HSE06 gives Pb2HfS4 [Pbam] a calculated band gap of 1.80 eV.
r²SCAN predicts that tetragonal ordered W0.8Mo0.2 [I4/mmm] has a shear modulus of 154 GPa and a Young's modulus of 398 GPa.
r²SCAN predicts that a H interstitial in orthorhombic SrLaPt2 [Amm2] has a binding energy of one added H atom of 0.29 eV, a volume that one added H atom takes up of 6.4 Å³ and a change of the cell's net moment with one H atom added of 0.00 μB.
r2SCAN+rVV10 predicts that A-type Dy2O3 has a bulk modulus of 162 GPa. In the lab, Dy2O3 (Ia-3) shows a bulk modulus of 150 GPa (293 K).
a hydrogen-like model (on r2SCAN's band mass) gives interstitial H in La3Cu3Sb4 [I-43d] (remark: a hydrogen-like estimate) a defect's donor level, below the conduction-band bottom of 0.01 eV and a defect's deepest level, from the nearer band edge of 0.01 eV.
DD-r2SCANH predicts that Si39C41 [P-42m] has a calculated band gap of 2.42 eV.
r2SCAN+rVV10 gives rhombohedral K2BiSbTe4 [R-3m] a volume of 35.7 Å³ per atom.
r2SCAN+rVV10 predicts that hexagonal BaNb3Te3 [P6_3/m] has an energy of formation of -0.88 eV per atom.
PBEsol gives tetragonal WNi12Sn2Te2 [I4mm] a density of 10.04 g/cm³, an energy above competing phases of 27 meV/atom and a states at Fermi level of 0.59 per eV per atom.
HSE06 gives triclinic BaZn(PO4)F [P1] a calculated least direct gap of 6.44 eV.
PBEsol predicts that orthorhombic LiTiV2N4 [Cmmm] has an energy of formation of -1.28 eV per atom.
r2SCAN+rVV10 predicts that TiO2-II has a calculated band gap of 3.06 eV. Measurements on TiO2 (Pbcn) find an optical gap of 3.18 eV (nanostructure, roughly, taken as an indirect gap, at an unstated temperature, by EELS and diffuse reflectance, on a nanocrystalline powder).